Simulation summary

We ran r2SCAN meta-GGA on cubic AlNi6Mo in Fm-3m and found that its largest atomic moment is 0.44 μB, its magnetisation is 0.12 T, its size of the spin polarisation at Fermi level is 52 % and its lead of parallel spins over the best other order is 15 meV per magnetic atom.
When cubic Cu3Ni in Pm-3m is calculated with r2SCAN meta-GGA, the magnetic moment is 0.00 μB per atom.
When orthorhombic MnYB4 in Pbam is calculated with r2SCAN meta-GGA, the magnetic moment is 0.00 μB per atom.
When monoclinic Mo2Mn2NaO10H3 in C2/m is calculated with r2SCAN+rVV10, the volume is 11.5 Å³ per atom.
When Ag2CO3 in P3 is calculated with PBE+D3, the density is 5.84 g/cm³. In experiments on Ag2CO3 (P21/m), the density is 6.08 g/cm³ (298 K).
When monoclinic NiRhO5As in C2/c is calculated with r2SCAN+U, the formation energy is -1.23 eV per atom.
When monoclinic Pd2OHF3 in P2_1 is calculated with r2SCAN meta-GGA, the calculated band gap is 1.17 eV.
When orthorhombic Co2NbTi3 in Fmm2 is calculated with DFT (PBE), the volume is 15.0 Å³ per atom.
We ran HSE06 hybrid DFT on cubic ordered Ba0.5Sr0.5TcO3 in Fm-3m and found that its magnetic moment is 0.00 μB per atom.
We ran an optimally tuned hybrid (PBE-based, with a spin-orbit correction) on orthorhombic AgRbO2 in Cmcm and found that its calculated excess of the least direct gap over the band gap, by the optimally tuned hybrid is 0.42 eV.
When the (111) surface of YOs2 in Fd-3m (another cut) is calculated with r2SCAN meta-GGA, the surface energy is 2.24 J/m².
We ran HSEsol on hexagonal CdRbAs in P6_3/mmc and found that its calculated band gap is 0.42 eV.
When rhombohedral CoAlB2O6 in R-3 is calculated with r2SCAN+U, the calculated least direct gap is 2.88 eV.
When triclinic Ga2BaGeTe6 in P1 is calculated with r2SCAN+rVV10, the density is 5.52 g/cm³ and the cohesive energy is 3.38 eV/atom.
When orthorhombic Cu2KO2 in Cmcm is calculated with HSE06 hybrid DFT, the largest atomic moment is 0.68 μB, the magnetisation is 0.00 T and the lead of parallel spins over the best other order is 0.0 meV per magnetic atom.
When tetragonal Cs2O in I4_1/amd is calculated with DFT (PBEsol), the volume is 36.4 Å³ per atom. Experimentally, Cs2O (R-3m) has a volume of 33.10 Å³/atom (diffraction).